Task: estimate the DFT-r2SCAN result for bowieite (rhodium sesquisulfide).
Answer: volume 16 Å³ per atom
As measured, Rh2S3 (Pbcn) has a volume of 15.54 Å³/atom (diffraction).

Q: What does r²SCAN+rVV10 give for Si$_{3}$P$_{4}$ [Pnma, no. 62]?
A: The volume is 21 Å³ per atom.

Task: estimate the DFT-r2SCAN result for LaGa3O6 [P21/c].
Answer: volume 11 Å³ per atom

Task: estimate the r²SCAN+rVV10 result for Cu2CSe3 [P2].
Answer: volume 18 Å³ per atom